DFT-r2SCAN predicts that AgYF4 (P4/mmm) has an absorption edge at α = 10 μm⁻¹ of 6.198 eV, a reflectance at 589 nm of 5.381 %, a real refractive index (589 nm) of 1.604, a k at 589 nm of 0.000, a real refractive index (193 nm) of 1.828 and a k at 193 nm of 0.258.

DFT-PBEsol predicts that Ba2Sr2SnS5 (P1) (ordering with P1 symmetry, 44% of pairs unlike) has an atomic volume of 28 Å3/atom.

HLE17 gives Fe2NiAl3 (P4/mmm) a net magnetic moment μ of 0.6 μB per atom.

PBEsol+D3(BJ) predicts that CuInTe2 (copper indium ditelluride) (I-42d) (remark: doubtful: it includes the strain energy of another functional's geometry) has an enthalpy of formation of -0.1 eV per atom. Experimentally, it has a formation enthalpy of -107.1 kJ/mol.

TASK predicts that C2HgN2S2 (C2/m) has an electron effective mass of 1.16 m0.

MVS predicts that Li2O (Pnma) (at 4 GPa) has a theoretical band-gap energy of 7.8 eV. When Li2O (Fm-3m) at ambient pressure is measured, the band gap is 8.0 eV.

DFT-r2SCAN gives AgZn2InSe4 (Pm) a frequency of the lowest Γ-point optical mode (negative values denote imaginary frequencies) of 11.29 cm^-1.

rev-vdW-DF2 predicts that FeGe2F6 (P-1) (under biaxial strain of -2% in the (001) plane) has a net magnetic moment μ of 0.4 μB per atom.

DFT-PBEsol gives Li3PdGa3Sn2 (P-62m) (remark: doubtful) an electronic DOS in a window of about ±0.2 eV centered on the Fermi energy of 0.331 states/eV per atom.

r2SCAN+rVV10 gives C2H7NS (Cc) an electron effective mass of 1.21 m0.

DFT-PBEsol gives GaAl3BP5 (R3m) (under biaxial strain of +0.5% in the (10-10) plane) a theoretical direct band gap of 0.935 eV.

DFT-PBEsol predicts that Sc10CoRu (P-1) has an enthalpy of formation of -0.2 eV per atom.

DFT-r2SCAN gives TiTaCo4Ni2 (Pmm2) (remark: doubtful) an enthalpy of formation of -0.2 eV per atom.

DFT-HSE06 predicts that TiZnAl (P63/mmc) has an atomic volume of 15 Å3/atom.

DFT-r2SCAN gives Tl3ErV2O8 (P-3m1) a net magnetic moment μ of 0.2 μB per atom.

DFT-r2SCAN gives Ca2Au4Zn3Ga (P-4m2) (under uniaxial strain of -4.5% in the [110] direction, other dimensions fixed) a mean nearest-neighbor separation of 2.648 Å, a shortest Zn–neighbor distance in the first coordination shell of 2.482 Å and a longest Zn–neighbour distance in the first coordination sphere of 2.597 Å.

DFT-PBEsol predicts that Ge2SiC2 (Ima2) has an atomic volume of 13 Å3/atom.

HISS predicts that ZrCoGe (Pnma) has a theoretical band-gap energy of 0.0 eV.

rVV10 predicts that VHfCN (R3m) has an electronic DOS in a window of about ±0.2 eV centered on the Fermi energy of 0.464 states/eV per atom and an avg. Fermi velocity v_F of 3.880 10⁵ m/s.

MACE-MPA-0 (machine-learned potential) predicts that Cr2Ni2C (R-3m) (remark: without LO-TO splitting) has a maximum zone-center phonon frequency (no LO-TO splitting) of 596 cm^-1.

PET-OMat-S (machine-learned potential) gives K2NbBr4I2 (I4/mmm) (remark: without LO-TO splitting) a maximum zone-center phonon frequency (no LO-TO splitting) of 225 cm^-1.

DFT-r2SCAN predicts that Ba2Cu2STeF2 (P4mm) has an electron effective mass of 0.41 m0.

PBE0 gives Al2SbAs (R-3m) a theoretical direct band gap of 1.851 eV.

r2SCAN+D3(BJ)-ATM predicts that Y2Ag2MgGa2 (P-1) (C2/m site ordering) has a theoretical band-gap energy of 0.0 eV.